Calculated properties

crystal; space group; case; theory; remark; atomic volume [Å³ per atom]; experimental value
ordered In₀.₂Ga₀.₈As₀.₂Sb₀.₈; No. 160; -; PBEsol; -; 29; -
Ba₂RuAlO₆; No. 225; -; r²SCAN+D3(BJ)-ATM; not the ground state; 12; -
B1 CrN; -; -; LDA; doubtful; 8; volume 8.92 Å³/atom (diffraction)
Ca₂Rh₃P; No. 166; -; HSE06; -; 17; -
ordered HgS₀.₂₅Se₀.₂₅Te₀.₅; No. 121; -2.4% strain applied along the [110] axis; optB88-vdW; -; 32; -
wurtz-stannite MgCu₂SiS₄; -; (010) biaxial strain, ε = -1.2%; r2SCAN; -; 18; unstrained MgCu2SiS4 (Pmn21): volume 18.83 Å³/atom (293 K, diffraction)
4H-SiC; P63mc; -3.6% biaxial strain in the (0001) plane; GFN1-xTB (tight binding); -; 11; unstrained SiC (27-layer polytype, R3m): volume 10.34 Å³/atom (diffraction)
LaScNi₂Sn₂; No. 164; at a pressure of 2 GPa; PET-OMAD-S (machine-learned potential); -; 20; -
V3MoW; Cmcm; -; PET-OMAD-S (machine-learned potential); -; 14; -
CuS₂Cl; No. 20; -; HSE06+D3; doubtful: it relaxed to a cell whose proportions differ from the given one's by over 8%; 23; -
Sn3PO4F3; R3; -; PBEsol; doubtful; 17; volume 17.34 Å³/atom (diffraction)
LaZn₂; No. 191; -; HSE06; -; 23; LaZn2 (Imma): volume 23.00 Å³/atom (diffraction)
CuHgTlTe₃; No. 8; -; PBEsol; -; 32; -
HfNb₄Mo; No. 38; -; r²SCAN+D3(BJ)-ATM; -; 18; -
AlB₂N₃; No. 44; -1% strain applied along the [010] axis; PET-OMAD-S (machine-learned potential); -; 7; -
ordered NaAgSe₀.₅Te₀.₅; No. 187; -; PBEsol; -; 24; -
SrAuCuGe₂; No. 119; -; MS-B86bl; -; 20; -
Sc3Sb2Se; Immm; -3.6% uniaxial strain along [100]; r2SCAN; -; 23; -
Sc2HfIn; P4/mmm; -; HSE06; -; 23; -
LaY; No. 123; -; PET-OMAD-S (machine-learned potential); -; 33; -
Mo₂PtPd₃; No. 25; -; optB88-vdW; -; 15; -
BaNbNiAs₂; No. 119; -; r2SCAN; -; 22; -
ordered Ta₀.₅Nb₀.₅W; No. 225; -; optB88-vdW; -; 17; -
LaScCu₂; No. 225; -; PBEsol; -; 20; -
CuSn₂GaO₄; No. 12; +3% strain applied along the [001] axis; r2SCAN; -; 14; -
ScTi; No. 187; 1/1 superlattice; PBEsol; -; 20; -
RuAsTe; No. 14; -; PBEsol; -; 19; -
Cd₂ZnSSe₂; No. 156; -; PBEsol; -; 25; -
Cs₃H₂F; No. 164; -; r²SCAN+D3(BJ)+SOC; -; 30; -
Ir₇Al; No. 225; -; r²SCAN+rVV10; -; 14; -
W₂GeP; No. 99; -; LDA; -; 14; -
ordered CoPSe₀.₂₅S₀.₇₅; No. 146; (101̄0) biaxial strain, ε = +1.2%; r2SCAN; -; 14; -